crystal & space group & case & functional & result & experiment \\
\hline
AlSbSnTe$_{4}$ & R3m, #160 & using the ScSnSbTe$_{4}$ cell parameters & HSE06 & calculated smallest direct gap 0.698 eV & - \\
Cu$_{3}$S$_{2}$TaTe$_{2}$ & Cmm2, #35 & 2 GPa & HSE06 & calculated smallest direct gap 2.352 eV & - \\
BaO$_{5}$Sr$_{4}$ & I4/mmm, #139 & - & optB88-vdW & calculated smallest direct gap 2.289 eV & - \\
Au$_{3}$TaTe$_{4}$ & P-43m, #215 & - & mBJ & calculated smallest direct gap 1.555 eV & - \\
I$_{6}$Na$_{2}$PbSr & R3, #146 & - & HSE06 & calculated smallest direct gap 4.246 eV & - \\
BaMgOS & P6$_{3}$mc, #186 & using the BaCdOS cell parameters & r2SCAN & calculated smallest direct gap 3.881 eV & - \\
orthorhombic CKN & Pmmn, #59 & +2.25% [001]/[100] shear strain & r²SCAN+D3(BJ) & calculated smallest direct gap 5.880 eV & - \\
Al$_{3}$InN$_{4}$ & Pm, #6 & -1% biaxial strain parallel to (010) & optB88-vdW & calculated smallest direct gap 2.355 eV & - \\
NaSbSe2 & R-3m & +0.75% biaxial strain in the (11-20) plane & HSE06 & calculated smallest direct gap 1.472 eV; energy relative to the unstrained cell 0.714 meV/atom; mean in-plane stress, positive in tension 0.584 GPa & unstrained NaSbSe2 (Fm-3m): band gap = 1.3 eV (298 K, approximate) \\
MgSe$_{2}$Zn & R3m, #160 & - & PBEsol & calculated smallest direct gap 1.568 eV & - \\
Ge$_{2}$Si$_{5}$Sn & Pmm2, #25 & - & r²SCAN0+SOC & calculated smallest direct gap 1.609 eV & - \\
AlB2PAs2 & Imm2 & -2% uniaxial strain along [010] & evGW0@r²SCAN & calculated smallest direct gap 2.084 eV & - \\
BaSrSn2Te4 & P2/m & - & PBEsol & calculated smallest direct gap 1.103 eV & - \\
Ge$_{4}$HfN$_{8}$Si & R3m, #160 & - & evGW@r²SCAN & calculated smallest direct gap 2.654 eV & - \\
CaLa$_{2}$O$_{6}$Ti & R-3, #148 & - & r²SCANh & calculated smallest direct gap 4.734 eV & - \\
AlN$_{2}$Sc & P4/mmm, #123 & 4 GPa & DD-PBE0 & calculated smallest direct gap 1.339 eV & - \\
NOSrY & P4/mmm, #123 & - & HSE06 & calculated smallest direct gap 1.637 eV & - \\
Al$_{2}$O$_{4}$Zn spinel & - & -1% biaxial strain parallel to (001) & DD-PBE0 & calculated smallest direct gap 7.221 eV & - \\
MgZn3S2Se2 & Fmm2 & - & HSE06 & calculated smallest direct gap 2.990 eV & - \\
As$_{2}$Ga$_{5}$P$_{3}$ & I-4m2, #119 & using the In$_{5}$P$_{3}$As$_{2}$ cell parameters & HSE06 & calculated smallest direct gap 0.204 eV & GaP0.6As0.4 (alloy, F-43m): smallest direct gap = 2.16 eV (polycrystal, 1e+17 carriers per cm³, 300 K, electroreflectance) \\
ilmenite CdO$_{3}$Sn & - & ε = +1.5% along [11-20], all other strain components zero & HSE06 & calculated smallest direct gap 2.798 eV; energy relative to the unstrained cell 2.481 meV/atom; uniaxial stress, positive in tension 4.041 GPa & unstrained CdO3Sn (ilmenite, R-3): band gap = 3.07 eV \\
Bi$_{4}$Br$_{3}$ClSe$_{4}$ & Cm, #8 & - & HSE06+D3(BJ) & calculated smallest direct gap 1.924 eV & - \\
MgO$_{3}$Zn$_{2}$ & Cmc2$_{1}$, #36 & - & HISS+SOC & calculated smallest direct gap 4.077 eV & MgO3Zn2 (alloy, P63mc): band gap = 3.99 eV (film, optical transmission) \\
P$_{2}$SSe$_{2}$ & C2/m, #12 & - & SOGGA11-X & calculated smallest direct gap 2.457 eV & - \\
AgBa$_{4}$Li$_{3}$P$_{4}$ & Imm2, #44 & - & TASK & calculated smallest direct gap 1.849 eV & - \\
Ca$_{2}$MgS$_{3}$ & Immm, #71 & - & GW (G0W0@r²SCAN) & calculated smallest direct gap 5.203 eV & - \\
Bi$_{2}$ClLuO$_{4}$ & P4/mmm, #123 & - & HSE06 & calculated smallest direct gap 2.836 eV & - \\
AlInLi$_{2}$S$_{3}$Se & P1, #1 & -0.8% biaxial strain parallel to (001) & HSE06 & calculated smallest direct gap 3.775 eV; energy relative to the unstrained cell 0.387 meV/atom; mean in-plane stress, positive in tension -0.355 GPa & - \\
rhombohedral S$_{2}$W & - & +3% [1-100]/[11-20] shear strain & HSE06+D3(BJ) & calculated smallest direct gap 2.358 eV & unstrained S2W (3R, R3m): smallest direct gap = 2.06 eV (77 K, A exciton transition energy, exciton binding not added) \\
SrZrPbO5 & P-1 & on the lattice of CaZrPbO5 & BLYP & calculated smallest direct gap 1.602 eV & - \\
GeO$_{8}$Zr$_{3}$ & I-42m, #121 & +0.75% [001]/[110] shear strain & HISS & calculated smallest direct gap 6.847 eV & - \\
Cd$_{2}$GaLiO$_{4}$ & I-42m, #121 & - & LDA+U & calculated smallest direct gap 0.954 eV & - \\